First-principles data

Calculations on Mo2B3(101) in Cmcm with r²SCAN yield a surface energy of 1.9 J/m2.
Calculations on zinc-blende aluminum antimonide with Boltzmann equation in r2SCAN+rVV10 yield a share of the lattice thermal conductivity that is tunnelling between modes at 300 K by the Boltzmann equation in r2SCAN of 0.56 %, a ratio of the best direction's lattice thermal conductivity to the worst's at 300 K by the Boltzmann equation in r2SCAN of 1.00, a lattice thermal conductivity in its worst direction at 300 K by the Boltzmann equation in r2SCAN of 56.30 W/(m K), a mean width of the phonons, as a share of their frequency, at 300 K by the Boltzmann equation in r2SCAN of 0.18 % and a mean lattice thermal conductivity at 300 K by the Boltzmann equation in r2SCAN of 56.30 W/(m K). When it is measured, the thermal conductivity is 0.56 W/(cm K) (zincblende, polycrystal, 300 K, large grain).
With r²SCAN, we obtain for delafossite LaCuO2 in R-3m an electronic permittivity by r2SCAN of 4.59.
Calculations on Nb2BS in P63/mmc with r2SCAN, from the Fermi surface yield a mean plasma frequency of 5.01 eV.
With r²SCAN, we obtain for BaNi2Ge in Pmmn a volume of 20 Å³/atom.
Calculations on CdZn3S4 in P-43m with HSE yield a theoretical least direct gap of 2.95 eV. Measurements on Cd0.25Zn0.75S (alloy, P63mc) find a band gap of 3.2 eV (film, optical absorption).
Calculations on Hg2SnSe4 in I-4 with r2SCAN+rVV10 yield a volume of 28 Å³/atom. In the lab, Hg2SnSe4 (I-4) shows a volume of 27.55 Å³/atom (diffraction).
Calculations on Ti3C2(0001) in R-3m with r²SCAN yield a surface energy of 1.9 J/m2.
Calculations on La2W2O9 in P21/c with r²SCAN yield a bulk modulus of 119 GPa.
With r2SCAN+rVV10, we obtain for LiPrIn2 in Fm-3m an energy of formation of -0.5 eV/atom.
Calculations on ZrCuSiAs in P4/nmm with r²SCAN yield a phonon-limited resistivity at 300 K along the best direction in r2SCAN, with any correction for spin-orbit coupling of 13.48 μΩ cm.
With r²SCAN, we obtain for TiNb2C3 in C2/m a theoretical band gap of 0.0 eV.